Pd2LaCaAs2 (P-3m1, #164), +3.6% uniaxial strain along [11-20] by r2SCAN → lattice constant a 4.291 Å, lattice parameter c 8.108 Å, D_calc 6.777 g/cm^3, nearest-neighbor distance averaged over all atoms 2.712 Å, minimum first-shell distance around As 2.497 Å, distance from arsenic to the furthest atom in its first coordination sphere 2.522 Å
B3N2P (R32, #155) by r2SCAN+rVV10 → lattice constant a 4.433 Å, lattice parameter c 26.44 Å, D_calc 2.024 g/cm^3, nearest-neighbor distance averaged over all atoms 1.529 Å
AlSnKF6 (P1, #1) by PBEsol (remark: doubtful) → lattice constant a 5.011 Å
Li2ScMnSe4 (P2/m) by r2SCAN → lattice constant a 6.539 Å, b 3.807 Å, lattice parameter c 6.725 Å, D_calc 4.500 g/cm^3, nearest-neighbor distance averaged over all atoms 2.659 Å, lattice parameter β (conventional cell) 108.8 degrees
InGa3PSb2As (Pmm2), -2% uniaxial strain along [001] by HSE06 → lattice constant a 4.252 Å, b 8.459 Å, lattice parameter c 5.855 Å, D_calc 5.310 g/cm^3, nearest-neighbor distance averaged over all atoms 2.509 Å, minimum first-shell distance around P 2.425 Å
Te (P3121, #152), -1% uniaxial strain along [0001] by HSE06 → lattice constant a 4.704 Å, lattice parameter c 5.747 Å, D_calc 5.772 g/cm^3, nearest-neighbor distance averaged over all atoms 2.789 Å, minimum first-shell distance around Te 2.789 Å, distance from tellurium to the furthest atom in its first coordination sphere 2.789 Å; vs experimental value: unstrained Te (P3221): a = 4.456, c = 5.928 Å (293 K, selected value from a critical compilation); unstrained Te (metallic, P3121): density 6.25 g/cm³ (293 K)
ordered In1.5Al0.5Se3 (R3, #146), -0.75% biaxial strain in the (0001) plane by r2SCAN → lattice constant a 6.749 Å, lattice parameter c 18.40 Å, D_calc 5.801 g/cm^3, nearest-neighbor distance averaged over all atoms 2.605 Å, minimum first-shell distance around Al 2.546 Å, distance from aluminum to the furthest atom in its first coordination sphere 2.610 Å
Ta2Sr2O7 (Cmcm, #63), at 10 GPa by r2SCAN → lattice constant a 3.917 Å, b 26.20 Å, lattice parameter c 5.591 Å, D_calc 7.514 g/cm^3, nearest-neighbor distance averaged over all atoms 2.010 Å, minimum first-shell distance around O 1.833 Å; vs experimental value: Ta2Sr2O7 (Cmcm): a = 3.938, b = 27.199, c = 5.693 Å (on the paper's own axes)
4H-Ag (P63/mmc), -1% biaxial strain in the (0001) plane by r2SCAN → lattice constant a 2.880 Å, lattice parameter c 9.522 Å, D_calc 10.47 g/cm^3, nearest-neighbor distance averaged over all atoms 2.880 Å, minimum first-shell distance around Ag 2.880 Å, distance from silver to the furthest atom in its first coordination sphere 2.904 Å; vs experimental value: unstrained Ag (P63/mmc): a = 2.886, c = 10 Å (diffraction); unstrained Ag (cubic close-packed, Fm-3m): density 10.5 g/cm³
GeAsSe (Pnna, #52) by r2SCAN+D3(BJ) → lattice constant a 5.082 Å, b 10.18 Å, lattice parameter c 11.91 Å, D_calc 4.883 g/cm^3, nearest-neighbor distance averaged over all atoms 2.391 Å, minimum first-shell distance around As 2.452 Å; vs experimental value: a = 5.062, b = 10.117, c = 11.687 Å (diffraction, on the paper's own axes), density 5.03 g/cm³ (X-ray density, X-ray diffraction)
Au2AgInSb (P3m1) by r2SCAN → lattice constant a 4.312 Å, lattice parameter c 6.999 Å, D_calc 10.88 g/cm^3, nearest-neighbor distance averaged over all atoms 2.814 Å
ZnBe3S2Se2 (R3m, #160), -1.5% biaxial strain in the (0001) plane by r2SCAN → lattice constant a 3.582 Å, lattice parameter c 36.12 Å, D_calc 3.904 g/cm^3, nearest-neighbor distance averaged over all atoms 2.167 Å, minimum first-shell distance around Be 2.096 Å, distance from beryllium to the furthest atom in its first coordination sphere 2.217 Å